Comparing methods with experiment: volume

### Fe3Ga4 (C2/m)
| source | value | notes |
|---|---|---|
| r²SCAN | 13.7 Å³/atom | calculated |
| lab | 13.88 Å³/atom | diffraction |

### Heusler YPd2Pb
| source | value | notes |
|---|---|---|
| PBE | 20.55 Å³/atom | calculated |
| r2SCAN+rVV10 | 19.71 Å³/atom | calculated |
| r²SCAN | 20.02 Å³/atom | calculated |
| PBEsol | 19.5 Å³/atom | calculated |
| PET-OMAD-S (machine-learned potential) | 19.48 Å³/atom | calculated |
| lab | 19.46 Å³/atom | diffraction |

### ThGa (Pnma)
| source | value | notes |
|---|---|---|
| PBEsol | 24.68 Å³/atom | calculated |
| rVV10+SOC | 26.23 Å³/atom | calculated |
| r²SCAN | 25.72 Å³/atom | calculated |
| PET-MAD-S 1.6 (machine-learned potential) | 24.81 Å³/atom | calculated |
| PET-OMat-S (machine-learned potential) | 25.87 Å³/atom | calculated |
| lab | 25.58 Å³/atom | diffraction |

### Ba6Nd2Ti4O17 (P63/mmc)
| source | value | notes |
|---|---|---|
| r²SCAN | 16.27 Å³/atom | calculated |
| lab | 16.05 Å³/atom | diffraction |

### Cs2LiLa(BO3)2 (Pbcm)
| source | value | notes |
|---|---|---|
| r²SCAN | 15.95 Å³/atom | calculated |
| lab | 15.85 Å³/atom | 296 K, diffraction |

### SiC4H8Br4 (P-421c)
| source | value | notes |
|---|---|---|
| r2SCAN+rVV10 | 14.64 Å³/atom | calculated |
| r²SCAN | 15.81 Å³/atom | calculated |
| lab | 15.38 Å³/atom | diffraction |

### perovskite YbNiO3 (P21/c)
| source | value | notes |
|---|---|---|
| r2SCAN+U | 10.36 Å³/atom | calculated |
| lab | 10.35 Å³/atom | diffraction |

### NdAu3Al7 (R-3c)
| source | value | notes |
|---|---|---|
| r²SCAN | 18.2 Å³/atom | calculated |
| lab | 18.07 Å³/atom | diffraction |

### SmAg2Si2 (I4/mmm)
| source | value | notes |
|---|---|---|
| r²SCAN | 18.75 Å³/atom | calculated |
| lab | 18.58 Å³/atom | diffraction |

### DyNi(SO4)(OH)3 (Pnma)
| source | value | notes |
|---|---|---|
| r2SCAN+U | 9.96 Å³/atom | calculated |
| lab | 9.89 Å³/atom | 293 K, diffraction |

### Cs2GaH3P4O14 (P21/c)
| source | value | notes |
|---|---|---|
| r²SCAN | 14.15 Å³/atom | calculated |
| lab | 14.11 Å³/atom | diffraction |

### Sr3B6O11(OH)2 (P-1)
| source | value | notes |
|---|---|---|
| r²SCAN | 10.43 Å³/atom | calculated |
| lab | 10.44 Å³/atom | 298 K, diffraction |

### CNSOF5 (P-1)
| source | value | notes |
|---|---|---|
| r2SCAN+rVV10 | 12.24 Å³/atom | calculated |
| lab | 13.44 Å³/atom | diffraction |

### NaGa(SeO3)2 (Pnma)
| source | value | notes |
|---|---|---|
| r²SCAN | 12.99 Å³/atom | calculated |
| lab | 12.87 Å³/atom | 173 K, diffraction |

### CoAu2(CN)8·8H2O (P-1)
| source | value | notes |
|---|---|---|
| r2SCAN+rVV10 | 11.73 Å³/atom | calculated |
| lab | 12.53 Å³/atom | 293 K, diffraction |

### SnI4 (Pa-3)
| source | value | notes |
|---|---|---|
| HSE06+D3 | 42.44 Å³/atom | calculated |
| lab | 46.07 Å³/atom | diffraction |